DFT results

At the r²SCAN+SOC level, ZnAg₃Zr₄Bi₄ (I4mm) shows a theoretical band-gap energy of 0.0 eV.
According to hybrid DFT (HSE06), Mg₂GaBiO₆ (R3) (ε_biax = -1.5% in the (101̄0) plane) has a theoretical band-gap energy of 3.0 eV.
According to DFT (LDA), Ba₃Ti₂S₆ (I4/mmm) has a theoretical band-gap energy of 0.0 eV.
According to hybrid DFT (HSE06), Ta2Mo3W (Cmmm) has a theoretical band-gap energy of 0.0 eV.
At the rSCAN level, AuRh₃ (P6̄m2) (cell parameters taken from IrRh₃) shows a theoretical band-gap energy of 0.0 eV.
According to r²SCAN+rVV10, Sn₆SSeTe₄ (P3m1) has a theoretical band-gap energy of 0.1 eV.
At the M11-L level, RbRhO₂ (R3̄m) shows a theoretical band-gap energy of 2.8 eV.
At the optB88-vdW level, SrNi₂As₂ (I4/mmm) (ε_biax = +1.5% in the (100) plane) shows a theoretical band-gap energy of 0.0 eV. Measurements on unstrained SrNi2As2 (I4/mmm) find a band gap of 0 eV (a metal, no gap).
According to hybrid DFT (HSE06), Ti₂RuRh (Fm3̄m) has a theoretical band-gap energy of 0.0 eV.
According to hybrid DFT (HSE06), MgZnSi₂SbP₃ (P1) has a theoretical band-gap energy of 1.6 eV.
At the DFT (PBEsol) level, Mg3NiSc4 (Im-3m) shows a theoretical band-gap energy of 0.0 eV.
According to DFT (r2SCAN), BaVN₃ (Cmcm) (at 16 GPa) has a theoretical band-gap energy of 0.0 eV.
According to HSE12, SrPd₇ (Fm3̄m) (cell parameters taken from CaPd₇) has a theoretical band-gap energy of 0.0 eV.
According to hybrid DFT (HSE06), Ge₃SSe₅ (P3m1) (cell parameters taken from Sn₃SSe₅) has a theoretical band-gap energy of 0.0 eV.
At the hybrid DFT (HSE06) level, CaCo₂SiSb (I4mm) (ε_biax = -2.4% in the (001) plane) shows a theoretical band-gap energy of 0.0 eV.
According to vdW-DF-cx, RbK₄AuP₂ (R3̄m) has a theoretical band-gap energy of 1.2 eV.
According to DFT (r2SCAN), Rb2H2S (I4/mmm) has a theoretical band-gap energy of 3.4 eV.
At the GAM level, CuCdGaTe₃ (Cm) shows a theoretical band-gap energy of 0.0 eV.
According to BEEF-vdW, Lu2Sc3AgSe8 (R3m) has a theoretical band-gap energy of 1.5 eV.
According to hybrid DFT (HSE06), MgGa₂Se₄ (P4̄2m) has a theoretical band-gap energy of 2.2 eV. Experimentally, MgGa2Se4 (defect chalcopyrite-like, tetragonal, I-4) has a band gap of 2.96 eV (powder, 300 K, UV-Vis-NIR diffuse reflectance).
At the HISS level, InGa₆P₇ (R3m) (at 4 GPa) shows a theoretical band-gap energy of 2.1 eV.
At the hybrid DFT (HSE06) level, ZrRuNiMg (F4̄3m) (cell parameters taken from ZrRuNiIn) shows a theoretical band-gap energy of 0.0 eV.
According to TASK, B₂PSb (R3m) has a theoretical band-gap energy of 0.5 eV.
At the rVV10 level, GeS2 (P63mc) shows a theoretical band-gap energy of 0.3 eV. As measured, GeS2 (phase not stated) has a band gap of 3.4 eV.
According to hybrid DFT (HSE06), NaSr₂AcTe₂Se₂ (P2/m) has a theoretical band-gap energy of 2.1 eV.
According to hybrid DFT (HSE06), HfTeH₂ (I4mm) has a theoretical band-gap energy of 1.0 eV.
According to hybrid DFT (HSE06), W2Nb (Cmcm) (+2.4% biaxial strain in the (100) plane) has a theoretical band-gap energy of 0.0 eV.
According to rVV10, AlGaSSe₂ (Cm) has a theoretical band-gap energy of 1.3 eV.
At the DFT (PBEsol) level, ScZn₂Al₃ (P6/mmm) shows a theoretical band-gap energy of 0.0 eV.
At the TASK level, Cs₂SrSn₂Se₄ (C2/m) shows a theoretical band-gap energy of 1.6 eV.
At the hybrid DFT (HSE06) level, HfTa₅C₆ (P3̄m1) shows a theoretical band-gap energy of 0.0 eV.
At the HISS level, NiGaAl (F4̄3m) shows a theoretical band-gap energy of 0.0 eV.